Simulation summary

- CaGaHf in #129: LDA (VWN) density of states N(E) averaged over approximately EF ± 0.2 eV 0.762 states/eV per atom
- zinc selenide: vdW-DF-C09 cell volume per atom 23.2 Å³/atom [experiment: volume 22.76 Å³/atom (diffraction)]
- roquesite (copper indium sulfide), -3% biaxial strain in the (100) plane: DFT-HSE06 calculated band gap 1.30 eV [experiment: unstrained CuInS2 (chalcopyrite, I-42d): band gap 1.54 eV]
- AuWZr2 in #225: BLYP+SOC density of states N(E) averaged over approximately EF ± 0.2 eV 0.823 states/eV per atom
- Cu2CdPbS2Se2 in Fmm2: MS1 (remark: doubtful: it includes the strain energy of another functional's geometry) ΔEf -0.26 eV atom⁻¹
- SrCo2Ge2 in I4/mmm, on the lattice of SrRu2Ge2: DFT-PBEsol density of states N(E) averaged over approximately EF ± 0.2 eV 0.651 states/eV per atom, spin polarization near the Fermi level 8.34 %, largest local spin magnetic moment μ_spin 0.554 μ_B, isotropically averaged Drude plasma energy 3.886 eV, ħω_p,ab 4.007 eV, Drude ħω_p (c-axis component) 3.631 eV
- GeRhV in #216: mTASK direction-averaged hole mass mh (harmonic mean) 1.005 m_e
- CGe3 in #164: DFT-r2SCAN ΔEf 0.55 eV atom⁻¹
- Ba2BrGaO3 in #129, on the lattice of Ba2InO3Br: DFT-r2SCAN (remark: without LO-TO splitting) highest Γ-point phonon frequency 645 cm-1
- ScTeY in #129: DFT-PBEsol (remark: without LO-TO splitting) highest Γ-point phonon frequency 271 cm-1
- sperrylite (platinum diarsenide): DFT-PBEsol cell volume per atom 17.9 Å³/atom [experiment: volume 17.70 Å³/atom (diffraction)]
- Ag5Ti in #123: DFT-HSE06 calculated band gap 0.00 eV
- AgFrS in #63: r2SCAN+D3(BJ) static dielectric constant 7.1
- BiCu2Tl in #59: DFT-HSE06 cell volume per atom 21.0 Å³/atom
- CaNa2SSnTe3 in #8: DFT-r2SCAN ΔEf -0.99 eV atom⁻¹
- Cd2ZrO4 in Imma: DFT-PBEsol bulk modulus B0 133 GPa
- CoFeMn6Ni4 in #139: AM05 magnetization M 2.04 μB per atom
- NTi2Zr in #65: DFT-PBEsol polycrystalline Poisson's ratio ν (Hill average) 0.245, isotropic aggregate VP 6.915 km s⁻¹, polycrystalline transverse sound velocity 4.018 km s⁻¹, Debye temperature derived from elastic moduli 541.6 K
- Fe3CoMn2 in P4/mmm, at 2.5 GPa: MEAM (force field) cell volume per atom 11.7 Å³/atom
- K2PdSe2 in #71: DFT-HSE06 calculated minimum direct band gap 2.344 eV
- Ba2GaBiO6 in Fm-3m: vdW-DF2 (remark: without LO-TO splitting) highest Γ-point phonon frequency 567 cm-1
- C6CrMoSi4 in #156: OFR2 cell volume per atom 11.0 Å³/atom
- Ca8N2Sb2SeTe in #38: DFT-PBEsol (remark: doubtful) static dielectric constant 22.9
- zirconium digermanide in #11: BEEF-vdW density of states N(E) averaged over approximately EF ± 0.4 eV 0.301 states/eV per atom
- Pb5Se4Te in #166: DFT-PBEsol lowest optical phonon frequency at Γ (imaginary shown as negative) 32.25 cm-1
- NbMo2 in Fd-3m: DFT-HSE06 ΔEf 0.10 eV atom⁻¹
- RhW3 in #221: DFT-r2SCAN calculated density 17.67 g/cm3, mean nearest-neighbour (NN) spacing 2.791 Å, a 3.947 Å, ⟨d⟩ from the Rh site to its 12 NNs 2.791 Å
- TlI in Fm-3m, on the lattice of TlAt: SOGGA static dielectric constant 19.6 [experiment: unstrained TlI (orthorhombic, Cmcm): static permittivity 20.7 (293 K, at 10 kHz)]
- CaHfPt2Ti in #119: DFT-PBEsol (remark: without LO-TO splitting) highest Γ-point phonon frequency 254 cm-1
- B7N6P in R3m: DFT (LDA) (remark: doubtful: it includes the strain energy of another functional's geometry) ΔEf -1.21 eV atom⁻¹
- RbNaPH in P3m1: WC lowest optical phonon frequency at Γ (imaginary shown as negative) 86.31 cm-1
- CdO6SnTe in #149: SCAN+rVV10 cell volume per atom 12.8 Å³/atom